Calculated properties

Mg4SnTe4Se (space group Cm) | HSE06 | lattice parameter along the a axis 23.49 Å | b 4.472 Å | lattice constant c 6.572 Å | theoretical density 3.942 g/cm^3 | mean distance to the closest neighbouring atom 2.729 Å | β (conventional cell) 100.7 °
Hf3Ta2WN6 (space group P3m1) | r2SCAN | lattice parameter along the a axis 3.006 Å | lattice constant c 16.79 Å | theoretical density 14.72 g/cm^3 | mean distance to the closest neighbouring atom 2.198 Å | shortest N–neighbor distance in the first coordination shell 2.168 Å | maximum distance from N to its first-shell neighbors 2.328 Å
Xe (space group P63/mmc), -2.4% biaxial strain in the (0001) plane | HSE06+D3 | lattice parameter along the a axis 4.565 Å | lattice constant c 7.710 Å | theoretical density 3.134 g/cm^3 | mean distance to the closest neighbouring atom 4.565 Å | shortest Xe–neighbor distance in the first coordination shell 4.565 Å | maximum distance from Xe to its first-shell neighbors 4.670 Å [experimental value: Xe (P63/mmc): a = 4.34 Å (film, 26 K); unstrained Xe (solid, Fm-3m): density 3.6 g/cm³]
Ca2Ga2O5 (space group Ima2), +1.2% uniaxial strain along [010] | r2SCAN | lattice parameter along the a axis 14.53 Å | b 5.656 Å | lattice constant c 5.359 Å | theoretical density 4.519 g/cm^3 | mean distance to the closest neighbouring atom 1.983 Å | shortest Ga–neighbor distance in the first coordination shell 1.826 Å
Sc2Au2Cd3 (space group R-3m), -1.2% biaxial strain in the (0001) plane | r2SCAN | lattice parameter along the a axis 4.755 Å | lattice constant c 21.79 Å | theoretical density 9.588 g/cm^3 | mean distance to the closest neighbouring atom 2.791 Å | shortest Cd–neighbor distance in the first coordination shell 2.779 Å | maximum distance from Cd to its first-shell neighbors 3.201 Å
C18H12N2Se2 (space group P-1), at 6 GPa | rVV10 | lattice parameter along the a axis 3.241 Å | b 7.660 Å | lattice constant c 12.33 Å | theoretical density 2.327 g/cm^3 | mean distance to the closest neighbouring atom 1.195 Å | shortest C–neighbor distance in the first coordination shell 1.082 Å
Sr2CaGa2As4 (space group C2/m), -1.2% biaxial strain in the (001) plane | r2SCAN | lattice parameter along the a axis 15.49 Å | b 4.065 Å | lattice constant c 7.526 Å | theoretical density 4.845 g/cm^3 | mean distance to the closest neighbouring atom 2.667 Å | shortest Ca–neighbor distance in the first coordination shell 2.959 Å
YInN2 (space group C2/m) | r2SCAN | lattice parameter along the a axis 5.774 Å | b 10.28 Å | lattice constant c 5.826 Å | theoretical density 7.023 g/cm^3 | mean distance to the closest neighbouring atom 2.333 Å | β (conventional cell) 108.1 °
Mo6Ni7 (space group R-3m) | r2SCAN | lattice parameter along the a axis 4.718 Å | lattice constant c 25.58 Å | theoretical density 9.968 g/cm^3 | mean distance to the closest neighbouring atom 2.456 Å | shortest Mo–neighbor distance in the first coordination shell 2.413 Å | maximum distance from Mo to its first-shell neighbors 3.004 Å
Co3Pt2 (space group P-3m1), -1.5% biaxial strain in the (0001) plane | PBEsol | lattice parameter along the a axis 2.592 Å | lattice constant c 21.36 Å | theoretical density 15.15 g/cm^3 | mean distance to the closest neighbouring atom 2.491 Å | shortest Pt–neighbor distance in the first coordination shell 2.592 Å | maximum distance from Pt to its first-shell neighbors 2.899 Å
triiron tetraselenide (space group C2/m), -2% uniaxial strain along [100] | PBEsol | lattice parameter along the a axis 11.55 Å | b 3.467 Å | lattice constant c 5.906 Å | theoretical density 7.640 g/cm^3 | mean distance to the closest neighbouring atom 2.336 Å | shortest Fe–neighbor distance in the first coordination shell 2.308 Å [experimental value: Fe3Se4 (C2/m): b = 3.532 Å (powder, diffraction, on the paper's own axes); unstrained Fe3Se4 (monoclinic, pseudo NiAs type, C2/m): density 6.52 g/cm³ (powder, 293 K, X-ray density from cell, neutron diffraction)]
φ-AgIn2 (space group I4/mcm), +0.75% uniaxial strain along [001] | r2SCAN (remark: doubtful: the k-mesh, or the interpolation on it, may be too coarse) | lattice parameter along the a axis 6.839 Å | lattice constant c 5.778 Å | shortest Ag–neighbor distance in the first coordination shell 2.889 Å [experimental value: unstrained AgIn2 (CuAl2 type, I4/mcm): a = 6.883, c = 5.615 Å]
TaNi7 (space group C2/m), spins ferromagnetic | r2SCAN | lattice parameter along the a axis 8.006 Å | b 3.535 Å | lattice constant c 7.125 Å | theoretical density 10.88 g/cm^3 | mean distance to the closest neighbouring atom 2.466 Å | β (conventional cell) 116.3 °
V4Mo3Co (space group P4/mmm) | r2SCAN | lattice parameter along the a axis 3.040 Å | lattice constant c 11.97 Å | theoretical density 8.267 g/cm^3 | mean distance to the closest neighbouring atom 2.609 Å
SnVF5 (space group Immm), no spin | r2SCAN | lattice parameter along the a axis 3.868 Å | b 6.885 Å | lattice constant c 8.415 Å | theoretical density 3.922 g/cm^3 | mean distance to the closest neighbouring atom 1.976 Å
CrCoPt2 (space group P4/mmm), +1.5% biaxial strain in the (001) plane | PBEsol (remark: doubtful) | lattice parameter along the a axis 3.846 Å | lattice constant c 3.632 Å | theoretical density 15.49 g/cm^3 | mean distance to the closest neighbouring atom 2.645 Å | shortest Pt–neighbor distance in the first coordination shell 2.645 Å | maximum distance from Pt to its first-shell neighbors 2.719 Å [experimental value: unstrained CrCoPt2 (P4/mmm): a = 3.819, c = 3.746 Å (diffraction)]
Zn2In2As2SeS (space group Pm) | r2SCAN | lattice parameter along the a axis 8.253 Å | b 4.154 Å | lattice constant c 11.69 Å | theoretical density 5.150 g/cm^3 | mean distance to the closest neighbouring atom 2.479 Å | β (conventional cell) 90.57 °
Mn5B3 (space group I4/mcm) | r2SCAN | lattice parameter along the a axis 5.373 Å | lattice constant c 10.10 Å | theoretical density 6.992 g/cm^3 | mean distance to the closest neighbouring atom 2.079 Å
Y4HfZr3O14 (space group R-3m), -1.5% biaxial strain in the (0001) plane | r2SCAN | lattice parameter along the a axis 7.297 Å | lattice constant c 18.38 Å | theoretical density 6.063 g/cm^3 | mean distance to the closest neighbouring atom 2.111 Å | shortest O–neighbor distance in the first coordination shell 2.051 Å | maximum distance from O to its first-shell neighbors 2.290 Å
ScTiNi (space group Pnma) | r2SCAN | lattice parameter along the a axis 6.275 Å | b 4.335 Å | lattice constant c 7.380 Å | theoretical density 5.014 g/cm^3 | mean distance to the closest neighbouring atom 2.409 Å
CuAl2S3I (space group Cm) | HSE06 | lattice parameter along the a axis 12.74 Å | b 3.734 Å | lattice constant c 6.764 Å | theoretical density 3.567 g/cm^3 | mean distance to the closest neighbouring atom 2.306 Å | β (conventional cell) 99.77 °
VCo3B2 (space group P6/mmm) | r2SCAN | lattice parameter along the a axis 4.737 Å | lattice constant c 2.874 Å | theoretical density 7.415 g/cm^3 | mean distance to the closest neighbouring atom 2.109 Å
BaAgAsS4 (space group I-4) | HSE06 | lattice parameter along the a axis 7.126 Å | lattice constant c 8.572 Å | theoretical density 3.421 g/cm^3 | mean distance to the closest neighbouring atom 2.358 Å
Fe3Pd2Ni (space group Imma) | PBEsol | lattice parameter along the a axis 3.654 Å | b 7.362 Å | lattice constant c 11.09 Å | theoretical density 9.778 g/cm^3 | mean distance to the closest neighbouring atom 2.532 Å | shortest Fe–neighbor distance in the first coordination shell 2.487 Å
Sr3Cr2O8 (space group R-3m) | r2SCAN | lattice parameter along the a axis 5.568 Å | lattice constant c 20.26 Å | theoretical density 4.532 g/cm^3 | mean distance to the closest neighbouring atom 1.885 Å | shortest O–neighbor distance in the first coordination shell 1.693 Å | maximum distance from O to its first-shell neighbors 1.712 Å [experimental value: a = 5.572, c = 20.172 Å (trigonal R-3m, 300 K, powder XRD)]
Ca2PbCl6 (space group P-31m) | HSE06+D3 | lattice parameter along the a axis 7.259 Å | lattice constant c 5.893 Å | theoretical density 3.088 g/cm^3 | mean distance to the closest neighbouring atom 2.774 Å | shortest Ca–neighbor distance in the first coordination shell 2.759 Å | maximum distance from Ca to its first-shell neighbors 2.759 Å
molybdenum(IV) oxybromide (space group C2/m), at 2 GPa | r2SCAN+rVV10 | lattice parameter along the a axis 13.29 Å | b 3.756 Å | lattice constant c 6.772 Å | theoretical density 5.543 g/cm^3 | mean distance to the closest neighbouring atom 2.224 Å | shortest O–neighbor distance in the first coordination shell 1.878 Å
Ag3InP2O8 (space group C2/m), +1.5% biaxial strain in the (001) plane | HSE06 | lattice parameter along the a axis 8.890 Å | b 5.633 Å | lattice constant c 7.230 Å | theoretical density 5.783 g/cm^3 | mean distance to the closest neighbouring atom 1.738 Å | shortest O–neighbor distance in the first coordination shell 1.524 Å
Gd2Rh3Al (space group R-3m), at 7.5 GPa | PBEsol | lattice parameter along the a axis 5.485 Å | lattice constant c 11.52 Å | theoretical density 10.79 g/cm^3 | mean distance to the closest neighbouring atom 2.606 Å | shortest Rh–neighbor distance in the first coordination shell 2.488 Å | maximum distance from Rh to its first-shell neighbors 3.116 Å
Pb5Ge3O8 (space group I4mm) | r2SCAN | lattice parameter along the a axis 7.620 Å | lattice constant c 9.788 Å | theoretical density 8.074 g/cm^3 | mean distance to the closest neighbouring atom 2.116 Å
titanium triselenide (space group Cmcm), -2.4% biaxial strain in the (010) plane | r2SCAN+D3(BJ) | lattice parameter along the a axis 5.182 Å | b 18.70 Å | lattice constant c 3.463 Å | theoretical density 5.636 g/cm^3 | mean distance to the closest neighbouring atom 2.457 Å | shortest Se–neighbor distance in the first coordination shell 2.328 Å
GdCoPb5 (space group P4/mmm), +1% biaxial strain in the (001) plane | PBEsol | lattice parameter along the a axis 4.785 Å | lattice constant c 7.852 Å | theoretical density 11.57 g/cm^3 | mean distance to the closest neighbouring atom 2.997 Å | shortest Gd–neighbor distance in the first coordination shell 3.381 Å | maximum distance from Gd to its first-shell neighbors 3.383 Å